We ran DFT (r2SCAN) on orthorhombic NaCuS (space group Fddd) and found that its total magnetic moment per atom is 0.00 μ_B/atom.
We ran DFT (r2SCAN) on anti-CdCl2-type caesium oxide (space group R$\bar{3}$m) and found that its E$_{f}$ is -1.11 eV atom⁻¹. In the lab, Cs2O (R-3m) shows a formation enthalpy of -82.7 kcal/mol (298 K).
We ran r2SCAN+rVV10 on tetragonal Tl$_{2}$SeBr$_{6}$ (space group I4/m) and found that its cell volume per atom is 30.3 Å3/atom.
We ran DFT (r2SCAN) on triclinic K$_{2}$Ag(CN)$_{2}$ (space group P$\bar{1}$) and found that its cell volume per atom is 28.6 Å3/atom.
We ran DFT (r2SCAN) on rhombohedral LaMg$_{2}$FeNi$_{8}$ (space group R$\bar{3}$m) and found that its E$_{f}$ is -0.18 eV atom⁻¹.
When hexagonal LaMgCu$_{2}$ (space group P6$_{3}$/mmc) is calculated with DFT-PBE, the total magnetic moment per atom is 0.00 μ_B/atom.
When KFeSe2 (space group C2/c) (element: Fe) is calculated with PBEsol+U+V (U and V by linear response), the largest atomic magnetic moment from PBEsol+U+V is 3.51 μ_B.
When KAuH3 (space group I4/mmm) is calculated with DFT (r2SCAN), the cell volume per atom is 14.4 Å3/atom.
We ran DFT (r2SCAN) on Mo3Ni3SiP2 (space group P-62m) and found that its total magnetic moment per atom is 0.00 μ_B/atom.
When scheelite-type barium molybdate is calculated with DFT (r2SCAN), the total magnetic moment per atom is 0.00 μ_B/atom.
When monoclinic Th(PO$_{2}$F$_{2}$)(PO$_{4}$) (space group P2$_{1}$/c) is calculated with r2SCAN+rVV10, the theoretical smallest direct band-gap energy E$_{g}$,dir is 5.67 eV.
We ran DFT (r2SCAN) on ordered CsHf0.5Zr0.5Te3 (space group #225) and found that its E$_{f}$ is -0.94 eV atom⁻¹.
When B2 W$_{0.5}$Mo$_{0.5}$ is calculated with DFT-PBE, the crystal density is 14.56 g/cm3, the E$_{compound}$ − E$_{competing}$ phases is -10 meV atom⁻¹, the energy of cohesion is 7.36 eV atom⁻¹ and the density of states at the Fermi level is 0.51 per eV per atom.
When tetragonal hafnium silicate (space group I4$_{1}$/amd) is calculated with PBE0, the E$_{f}$ is -3.32 eV atom⁻¹. Experiment gives it a formation enthalpy of -2050 kJ/mol (powder, 298 K, drop solution calorimetry).
When cubic HfRhPb (space group F$\bar{4}$3m) is calculated with DFT (r2SCAN), the crystal density is 12.48 g/cm3, the E$_{compound}$ − E$_{competing}$ phases is 145 meV atom⁻¹, the energy of cohesion is 5.36 eV atom⁻¹ and the density of states at the Fermi level is 1.10 per eV per atom.
When Cs2NaI (space group R-3m) is calculated with DFT-PBE, the crystal density is 2.43 g/cm3, the E$_{compound}$ − E$_{competing}$ phases is 74 meV atom⁻¹, the energy of cohesion is 1.67 eV atom⁻¹ and the density of states at the Fermi level is 0.25 per eV per atom.
When K2AlF5 (space group P4/mmm) is calculated with DFT-PBE, the cell volume per atom is 17.2 Å3/atom. In experiments on K2AlF5 (P4/mmm), the volume is 16.45 Å³/atom (diffraction).
We ran DFT (r2SCAN) on rhombohedral La$_{2}$Fe$_{5}$Ni$_{12}$ (space group R32) and found that its crystal density is 8.36 g/cm3, its E$_{compound}$ − E$_{competing}$ phases is 33 meV atom⁻¹, its energy of cohesion is 4.72 eV atom⁻¹ and its density of states at the Fermi level is 0.82 per eV per atom.
We ran hybrid DFT (HSE06) on ZnAl3TiN5 (space group R3m) and found that its E$_{f}$ is -1.27 eV atom⁻¹.
We ran hybrid DFT (HSE06) on cubic perovskite barium zirconate and found that its cell volume per atom is 14.7 Å3/atom. In the lab, BaZrO3 (Pm-3m) shows a volume of 14.73 Å³/atom (diffraction).
We ran DFT (r2SCAN) on orthorhombic RbTaWO$_{6}$ (space group Ima2) and found that its cell volume per atom is 15.6 Å3/atom.
We ran rev-vdW-DF2 on triclinic PdBrCl (space group P$\bar{1}$) and found that its E$_{f}$ is -0.42 eV atom⁻¹.
When CdVBr4 (space group P2/m) is calculated with DFT (r2SCAN), the maximum on-site magnetic moment is 2.57 μ_B, the net magnetization is 0.00 T and the min(E$_{non}$-FM) − E$_{FM}$ is -4 meV per magnetic atom.
When wurtz-stannite Cu$_{2}$MnSiS$_{4}$ is calculated with DFT-PBE, the theoretical E$_{g}$ is 1.09 eV.
We ran r2SCAN+rVV10 on monoclinic RbOsOF$_{4}$ (space group C2/m) and found that its cell volume per atom is 14.6 Å3/atom.
We ran r2SCAN+U on tetragonal K$_{2}$MnP$_{2}$O$_{7}$ (space group P$\bar{4}$2$_{1}$m) and found that its maximum on-site magnetic moment is 4.10 μ_B, its net magnetization is 0.00 T and its min(E$_{non}$-FM) − E$_{FM}$ is -2 meV per magnetic atom.
When orthorhombic NaPrMn$_{2}$O$_{6}$ (space group Cmmm) is calculated with DFT (r2SCAN), the crystal density is 5.82 g/cm3 and the E$_{compound}$ − E$_{competing}$ phases is 14 meV atom⁻¹.
When hexagonal NaLa$_{2}$Cu$_{3}$P$_{3}$ (space group P6$_{3}$/mcm) is calculated with DFT (r2SCAN), the theoretical E$_{g}$ is 0.00 eV.
When Li4P2Se6 (space group C2/m) is calculated with r2SCAN+D4, the E$_{f}$ is -0.84 eV atom⁻¹.
When MoBi2 (space group I4/mcm) is calculated with DFT (r2SCAN), the E$_{f}$ is 0.43 eV atom⁻¹.
We ran r2SCAN+rVV10 on 1T-Lu$_{2}$CCl$_{2}$ and found that its theoretical ΔE (lowest direct gap − fundamental gap, free-standing 1L) is 0.14 eV, its depth of the highest occupied state below the vacuum level in an isolated layer is 5.85 eV, its ΔE$_{vac}$ across an isolated layer is 0.00 eV, its theoretical band gap increase from bulk to freestanding monolayer is 0.08 eV and its total magnetic moment per area of an isolated single layer is 0 μB per nm².
We ran DFT (r2SCAN) on orthorhombic LaPt$_{2}$Sn$_{2}$ (space group Pmmn) and found that its cell volume per atom is 23.3 Å3/atom.